How well do first-principles methods describe C4H14Al2N2O10P2 (P21/c)?

Volume: expt.: 8.56 Å³/atom (293 K, diffraction) | calculated: r2SCAN+rVV10 8.23 Å³/atom